Ba2O6SnZr (space group I4/mmm), fluorine replacing oxygen (F_O), 1 in 18
functional: DD-r²SCANH
remark: doubtful: a missing or small moment may come from starting with too little spin, or none
calculated maximum bandgap in the neighbourhood of the Fermi energy: 4.366 eV
calculated energy separation between the highest filled and lowest empty states: 0.000 eV
total magnetization of the cell: 0.000 μ_B
max. atomic spin moment ms: 0.000 μ_B
measured: undoped BaZr0.5Sn0.5O3 (alloy, Pm-3m): band gap = 4.2 eV (UV-vis diffuse reflectance at room temperature)

platinum diselenide, gallium replacing platinum (Ga_Pt) in a sheet, 1 in 12
functional: vdW-DF3-opt1
calculated maximum bandgap in the neighbourhood of the Fermi energy: 1.244 eV
calculated energy separation between the highest filled and lowest empty states: 0.000 eV

Cd3HgSe2Te2 (space group Amm2)
functional: PBE0+SOC
calculated maximum bandgap in the neighbourhood of the Fermi energy: 1.207 eV
calculated energy separation between the highest filled and lowest empty states: 1.207 eV

molybdenum ditelluride, aluminum replacing molybdenum (Al_Mo) in a sheet, 6.25% Al
functional: PBEsol
remark: doubtful
calculated maximum bandgap in the neighbourhood of the Fermi energy: 0.449 eV

ordered GeS0.375Se0.5Te0.125 (space group Pm)
functional: HSE06
calculated maximum bandgap in the neighbourhood of the Fermi energy: 1.356 eV
calculated energy separation between the highest filled and lowest empty states: 1.356 eV

As2Sn2Te5 (space group P-3m1), iodine replacing tellurium (I_Te) (next to 3 As), 1 in 20
functional: HSE06
calculated maximum bandgap in the neighbourhood of the Fermi energy: 0.348 eV
calculated energy separation between the highest filled and lowest empty states: 0.000 eV

indium antimonide (space group P3m1), tin replacing antimony (Sn_Sb), 1 in 18
functional: HSE06
calculated maximum bandgap in the neighbourhood of the Fermi energy: 0.211 eV
calculated energy separation between the highest filled and lowest empty states: 0.000 eV
measured: undoped InSb (zincblende, F-43m): band gap = 0.17 eV (300 K)

N12P6SeZn4 (space group I-43m), neutral selenium-on-phosphorus antisite (Se_P), 46-atom cell
functional: B3PW91
calculated maximum bandgap in the neighbourhood of the Fermi energy: 2.886 eV
calculated energy separation between the highest filled and lowest empty states: 1.856 eV
total magnetization of the cell: 1 μ_B
max. atomic spin moment ms: 0.143 μ_B

ordered In0.75Ga0.25As (space group Cm), aluminum replacing gallium (Al_Ga) (site 1 of 2), 1 in 6
functional: HSE06
calculated maximum bandgap in the neighbourhood of the Fermi energy: 0.421 eV
calculated energy separation between the highest filled and lowest empty states: 0.421 eV
measured: undoped In0.75Ga0.25As (alloy, F-43m): band gap = 0.57 eV (12 K, band-to-band photoluminescence peak)

HgZn2S3 (space group R3m), Cu substituting for Zn (site 1 of 2), 1 in 8
functional: optB88-vdW
remark: doubtful: the moment doesn't fit the electron count, so bands are partly filled on this k-mesh
calculated maximum bandgap in the neighbourhood of the Fermi energy: 0.669 eV
calculated energy separation between the highest filled and lowest empty states: 0.000 eV

AlGa5NP5 (space group Pm), neutral phosphorus-on-gallium antisite (P_Ga) (site 1 of 5), 24-atom cell
functional: DD-r²SCANH
calculated maximum bandgap in the neighbourhood of the Fermi energy: 0.417 eV
calculated energy separation between the highest filled and lowest empty states: 0.401 eV

Se3SiTl2 (space group P-1), neutral selenium monovacancy (V_Se) (site 1 of 3), 36-atom cell
functional: HSE06
calculated maximum bandgap in the neighbourhood of the Fermi energy: 2.153 eV
calculated energy separation between the highest filled and lowest empty states: 2.153 eV
measured: undoped Se3SiTl2 (phase not stated): band gap = 2.1 eV

BFS (space group Amm2)
functional: HSE06+D3(BJ)
calculated maximum bandgap in the neighbourhood of the Fermi energy: 3.583 eV
calculated energy separation between the highest filled and lowest empty states: 3.583 eV

ordered Cd0.75Zn0.25Se0.5Te0.5 (space group Pmm2), neutral tellurium monovacancy (V_Te) (next to 2 Cd and 2 Zn), 32-atom cell
functional: LDA
calculated maximum bandgap in the neighbourhood of the Fermi energy: 0.849 eV
calculated energy separation between the highest filled and lowest empty states: 0.849 eV

Br2CY2 (space group R-3m)
functional: HSE06+D3(BJ)
calculated maximum bandgap in the neighbourhood of the Fermi energy: 1.548 eV
calculated energy separation between the highest filled and lowest empty states: 1.548 eV

Cs2O6PdTe (space group P-3m1), neutral krypton interstitial (Kr_i), 30-atom cell
functional: SOGGA11-X
calculated maximum bandgap in the neighbourhood of the Fermi energy: 5.726 eV
calculated energy separation between the highest filled and lowest empty states: 5.726 eV